Calculated properties

Compound; Space group; Method; Average volume per atom [A^3/atom]; experiment
Sb4S3Se3; Pmc21; rev-vdW-DF2; 25.5; -
ordered CaGa1.5Al0.5; Cm; r2SCAN+D3(BJ); 20.8; -
Al3PdSr3Ge2; P-62m; DFT (r2SCAN); 23.1; -
Ag2Si4Bi5As; P1; DFT (PBEsol); 29.0; -
PdNiTe; Pnma; DFT (PBEsol); 16.2; -
NbAgS3; Cmcm; DFT (r2SCAN); 18.6; -
Ga2InZnBa; Imm2; DFT (r2SCAN); 23.8; -
CsRb4Br5; I4/mmm; PET-OMat-S (machine-learned potential); 44.9; -
PdSmKO3; C2/m; MACE-MPA-0+D3(BJ) (machine-learned potential); 15.4; volume = 15.23 Å³/atom (294 K, diffraction)
In5S7; C2/m; DFT (PBEsol); 22.1; -
Pt3TiS3Te3Se2; Cm; r2SCAN+D3(BJ); 22.2; -
Pd6SiSb2; P-62m; DFT (PBEsol); 16.1; -
ZnSiO3 ilmenite; -; DFT (PBEsol); 9.0; ZnSiO3 (C2/c): volume = 11.05 Å³/atom (diffraction)
Ga3PdAgRhY3; P-6; hybrid DFT (HSE06); 19.9; -
HfS2; C2/m; r2SCAN+D3(BJ); 22.6; -
V2TiHfO8; Cmmm; DFT (PBEsol); 10.5; -
Pt3Rh; I4/mmm; MACE-MPA-0 (machine-learned potential); 15.3; -
Sr2SeBr2; R-3m; rVV10; 34.2; -
Al6Ni5Pt; Cmmm; PET-OMat-S (machine-learned potential); 12.5; -
Al4Ir3; R-3m; PET-MAD-S 1.6 (machine-learned potential); 14.8; -
ZrHfS2Se2; P2_1/m; rVV10; 24.6; -
NbHf2TiO8; Cmmm; DFT (r2SCAN); 12.0; -
PtAgO2; P2/m; MACE-MPA-0 (machine-learned potential); 14.2; -
Cu2ZnO4; Fd-3m; DFT (PBEsol); 10.2; -